{"formula": "Al8As3PSb4", "sg": "R3m", "xc": "DFT-PBEsol", "formation energy [eV/atom]": -0.24}
{"formula": "trigonal SnSi3(11-20) slab", "sg": "No. 156", "case": "10.0 Å film, hydrogen-capped", "xc": "LAK", "remark": "doubtful: it includes the strain energy of another functional's geometry", "surface energy relative to the bulk and H2 molecules [J/m²]": -0.049}
{"formula": "Ni", "sg": "Fm-3m", "case": "(111) surface, 12.2 Å film", "xc": "DFT-PBE", "surface energy [J/m2]": 1.91, "measured": "Ni (Fm-3m): mean surface energy 1.86 J/m²"}
{"formula": "WHfSTe3", "case": "tantalum dopant on a hafnium site in a sheet, 25% Ta", "xc": "DFT-PBEsol", "remark": "doubtful", "work function [eV]": 4.97}
{"formula": "orthorhombic SnSi", "sg": "No. 44", "xc": "MACE-MPA-0 (machine-learned potential)", "bulk modulus [GPa]": 56}
{"formula": "monoclinic SnGeSi6", "sg": "No. 8", "xc": "GFN1-xTB (tight binding)", "shear modulus (Hill average) [GPa]": 39.48, "Young's modulus (Hill average) [GPa]": 102.4, "energy of mixing from GeSi3 and SnSi3 in the C2/m structure [meV/atom]": -34.69, "Poisson's ratio (Hill average)": 0.296, "Vickers hardness (empirical estimate) [GPa]": 5.961, "longitudinal speed of sound in a polycrystal [km/s]": 6.510}
{"formula": "GaAlSb2", "sg": "P-4m2", "case": "Bi substituting for Sb, 1 in 16", "xc": "PET-OMat-S (machine-learned potential)", "substitution energy [eV]": 0.47}
{"formula": "monoclinic Sn4Si7Ge", "sg": "No. 8", "xc": "PBE+D3(BJ)", "formation energy [eV/atom]": 0.14}
{"formula": "rhombohedral Al2NP(11-20) slab", "sg": "No. 166", "case": "4.7 Å film", "xc": "DFT-PBEsol", "surface energy [J/m2]": 1.21}
{"formula": "rhombohedral Zn5SeTe4", "sg": "No. 160", "xc": "DFT-PBEsol", "formation energy [eV/atom]": -0.44}
{"formula": "orthorhombic V2RhCoGe2(100) slab", "sg": "No. 31", "case": "5.6 Å film", "xc": "DFT-PBEsol", "work function [eV]": 4.60}
{"formula": "ScAlIn2O6", "sg": "R3", "xc": "SevenNet-l3i5+D3(BJ) (machine-learned potential)", "volume [Å³/atom]": 11.5}
{"formula": "trigonal Ba3SrTa2O9", "sg": "No. 164", "xc": "DFT-PBEsol", "density [g/cm³]": 7.205, "mean distance to the nearest neighbour [Å]": 2.180, "lattice constant a [Å]": 5.942, "lattice constant c [Å]": 7.578, "mean distance from Ta to its 6 nearest neighbours [Å]": 2.013, "measured": "a = 5.95, c = 7.47 Å (powder)"}
{"formula": "rhombohedral NaMoSO(11-20) slab", "sg": "No. 160", "case": "6.1 Å film", "xc": "DFT-PBEsol", "mean distance to the nearest neighbour [Å]": 2.148, "distance between the film's outermost nuclei [Å]": 5.485, "shortest distance between two atoms [Å]": 1.958}
{"formula": "orthorhombic MgNi2AgGe2(100) slab", "sg": "No. 31", "case": "4.0 Å film", "xc": "DFT-PBE", "surface energy [J/m2]": 0.98}
{"formula": "Ba3Al2Si2", "sg": "Immm", "case": "(010) surface, 5.1 Å film", "xc": "vdW-DF-cx", "remark": "doubtful: it includes the strain energy of another functional's geometry", "surface energy [J/m2]": 0.91}
{"formula": "hexagonal Fe2SeTe(11-20) slab", "sg": "No. 187", "case": "8.0 Å film", "xc": "DFT-PBE", "density of states within about 0.2 eV of the Fermi level [states/eV per atom]": 1.335, "spin polarisation near the Fermi level [%]": -45.78, "largest spin moment on one atom [μB]": 3.085}
{"formula": "Al2Ga2P3As", "sg": "Amm2", "xc": "DFT (LDA)", "volume [Å³/atom]": 20.6}
{"formula": "tetragonal LiAgS", "sg": "No. 131", "xc": "DFT-PBE", "calculated band gap [eV]": 0.27}
{"formula": "trigonal Ag3In", "sg": "No. 164", "case": "neutral silver vacancy (next to 12 Ag), 36-atom cell", "xc": "DFT-PBEsol", "density of states within about 0.4 eV of the Fermi level [states/eV per atom]": 0.283}
{"formula": "tetragonal HfWO4(101) slab", "sg": "No. 123", "case": "5.7 Å film", "xc": "PET-OMat-S (machine-learned potential)", "surface energy [J/m2]": 1.02}
{"formula": "hexagonal SiGe", "sg": "No. 187", "case": "manganese dopant on a silicon site, 1 in 18", "xc": "DFT-PBE", "substitution energy [eV]": 1.75}
{"formula": "B2 CoFe", "xc": "DFT-PBEsol", "remark": "doubtful", "density of states within about 0.4 eV of the Fermi level [states/eV per atom]": 0.710, "spin polarisation near the Fermi level [%]": -54.71}
{"formula": "Zn2SSe", "sg": "R3m", "case": "neutral Zn vacancy (next to 1 S and 3 Se), 28-atom cell, from the pure elements", "xc": "PBE+D3(BJ)", "remark": "doubtful: it includes the strain energy of another functional's geometry", "formation energy [eV]": 2.85}